Simulation summary

PET-OMAD-S (machine-learned potential) predicts that Cd₂ZnSeTe₂ (P3m1, trigonal) has a C44 of 13.71 GPa, a VRH Poisson's ratio of 0.337, a polycrystalline longitudinal sound velocity of 3.415 km s⁻¹, an isotropic aggregate VS of 1.693 km s⁻¹ and an elastic Debye temperature θD of 182.0 K. HSE06 hybrid DFT predicts that Ba₂CaNbO₆ (C2/m, monoclinic) (-3% uniaxial deformation along [100]) has a theoretical energy gap of 0.00 eV. r2SCAN meta-GGA predicts that Hg6SSe4Te (P3m1) has a mass per unit volume of 7.762 g/cm^3, a mean NN distance of 2.663 angstrom, a lattice parameter along the a axis of 4.385 angstrom, a c-axis lattice parameter of 21.57 angstrom and an average of the 4 shortest interatomic distances from the Hg site of 2.691 angstrom. CHGNet 0.3.0 (machine-learned potential) gives ordered Sn₀.₁₂₅Ge₀.₁₂₅Si₀.₇₅ (Pm, monoclinic) (remark: without LO-TO splitting) a maximum zone-center phonon frequency (no LO-TO splitting) of 386 1/cm. TM gives rock salt sodium bromide (sheared by +1.12% between the [110] and [001] axes) an energy relative to the unstrained structure of 0.164 meV per atom and a shearing stress of 0.187 GPa. DFT (PBEsol) predicts that AlGa4P4Sb (R3m) has a volume of 21.7 A^3/atom. DFT (PBEsol) gives ordered Ga₀.₅Al₀.₅N (Pmn2₁, orthorhombic) a volume of 10.9 A^3/atom. r2SCAN meta-GGA gives Ni₃Sb (P6₃/mmc, hexagonal) a volume of 12.6 A^3/atom. In the lab, Ni3Sb (Pmmn) shows a volume of 13.02 Å³/atom (diffraction). MS-B86bl predicts that CrB-type YGe (Cmcm, orthorhombic) has a DOS near EF (about ±0.2 eV) of 0.480 states/eV per atom and a mean Fermi velocity ⟨vF⟩ of 4.835 10⁵ m/s. rSCAN gives Ti₂SnN (R3̄m, rhombohedral) (remark: doubtful: it includes the strain energy of another functional's geometry) a formation enthalpy of -1.16 eV atom⁻¹. DFT (PBEsol) predicts that MgLaCuP₂ (P3m1, trigonal) (-1.6% biaxial strain parallel to (112̄0)) (remark: doubtful) has an average electronic part of the relative permittivity of 14.60 and a long-wavelength index of refraction (isotropic average) of 3.821. r2SCAN meta-GGA predicts that CaZnTa₂N₂O₄ (I4̄2m, tetragonal) has a hole conductivity effective mass (directional harmonic mean) of 0.412 m_0 and a maximum zone-centre phonon frequency ω_max of the modelled cell of 960.1 1/cm. LAK gives AgAuPbO₂ (C2/c, monoclinic) (remark: doubtful: it includes the strain energy of another functional's geometry) a formation enthalpy of -0.80 eV atom⁻¹. SevenNet-l3i5 (machine-learned potential) predicts that SrLaZn2Ga2 (P-3m1) has a K0 of 44 GPa. DFT (PBEsol) gives MgMn₄Se₂Te₃ (I4̄m2, tetragonal) a formation enthalpy of -0.18 eV atom⁻¹. HSE06 hybrid DFT predicts that VPd2Au (P4/mmm) (+1.5% uniaxial strain along [100]) (remark: without LO-TO splitting) has a maximum zone-center phonon frequency (no LO-TO splitting) of 263 1/cm.